DFT results

Calculations on monoclinic CoF3·2H2O [#12] with r2SCAN+rVV10 yield an E_f of -1.53 eV atom⁻¹.
With r2SCAN+U, we obtain for monoclinic Fe2GaF3 [#5] an E_f of -1.35 eV atom⁻¹.
With r2SCANh, we obtain for K6Ca(NO3)8 [R3m] an E_f of -1.03 eV atom⁻¹.
With r²SCAN, we obtain for ScCr2Si6 [C222] an E_f of -0.16 eV atom⁻¹.
Calculations on monoclinic CaAlF5 [#15] with r²SCAN yield an E_f of -3.96 eV atom⁻¹.
Calculations on monoclinic NaCaGaN2 [#10] with r2SCAN+rVV10 yield an E_f of -0.62 eV atom⁻¹.
With r²SCAN, we obtain for hexagonal LiCeSn [#186] an E_f of -0.71 eV atom⁻¹.
With GGA-PBE, we obtain for tetragonal TiAl2Si [#129] an E_f of -0.37 eV atom⁻¹.
With GGA-PBE, we obtain for orthorhombic Hf3Ni2Sn3 [#63] an E_f of -0.37 eV atom⁻¹.
Calculations on tetragonal K2FeF7 [#139] with r2SCAN+U yield an E_f of -2.32 eV atom⁻¹.
Calculations on tetragonal Li2AgAlP2 [#115] with r²SCAN yield an E_f of -0.61 eV atom⁻¹.
Calculations on monoclinic NiV2O6 [#12] with r2SCAN+U yield an E_f of -2.10 eV atom⁻¹.
Calculations on CoMoO(PO4) [C2/c] with HSE yield an E_f of -1.96 eV atom⁻¹.
Calculations on FeOCl-type TiNI with r2SCAN+D4 yield an E_f of -1.40 eV atom⁻¹.
Calculations on tetragonal AgCuBr2 [#111] with r2SCAN+rVV10 yield an E_f of -0.32 eV atom⁻¹.
Calculations on tetragonal KCu2NbS4 [#111] with HSEsol yield an E_f of -0.94 eV atom⁻¹.
With r²SCAN, we obtain for rhombohedral Ca2Rh3Be [#166] an E_f of -0.43 eV atom⁻¹.
With r²SCAN, we obtain for CeZnAsN [R-3m] an E_f of -1.14 eV atom⁻¹.
Calculations on Cu(NO3)2 [P-1] with GGA-PBEsol yield an E_f of -0.44 eV atom⁻¹. As measured, Cu(NO3)2 (orthorhombic) has a formation enthalpy of -302.9 kJ/mol.
With r²SCAN, we obtain for Na5Ti3O8 [F222] an E_f of -2.63 eV atom⁻¹.
With r²SCAN, we obtain for hexagonal Y3Pd2PtAl3 [#189] (spin polarisation off) an E_f of -1.00 eV atom⁻¹.
Calculations on C15 GdRh2 with r²SCAN yield an E_f of -0.74 eV atom⁻¹. In experiments on it, the formation enthalpy is -0.6778 eV/atom (powder, direct synthesis calorimetry).
Calculations on YTiB4 [P6/mmm] with r²SCAN yield an E_f of -0.83 eV atom⁻¹.
Calculations on CoO(OH) [Pmn21] with r2SCAN+rVV10 yield an E_f of -1.29 eV atom⁻¹.
Calculations on PI4Cl3 [P21/m] with r2SCAN+D4 yield an E_f of -0.40 eV atom⁻¹.
Calculations on monoclinic RbNaFe2O4 [#4] with r²SCAN yield an E_f of -1.74 eV atom⁻¹.
Calculations on tetragonal SrRhCuP2 [#129] with r²SCAN yield an E_f of -0.86 eV atom⁻¹.
Calculations on tetragonal Ca2ZrGeN4 [#82] with r²SCAN yield an E_f of -1.11 eV atom⁻¹.
With GGA-PBEsol, we obtain for Na2AgAuS2 [Ibam] an E_f of -0.60 eV atom⁻¹.
Calculations on LiLa2SbN4 [P21/m] with r2SCAN+rVV10 yield an E_f of -0.92 eV atom⁻¹.
With r²SCAN, we obtain for Mn2SiO4 [Fd-3m] an E_f of -2.36 eV atom⁻¹. Experimentally, Mn2SiO4 (Pnma) has a formation enthalpy of -1730.5 kJ/mol (298 K).
With r²SCAN, we obtain for tetragonal PaPt2AlSi [#129] an E_f of -1.06 eV atom⁻¹.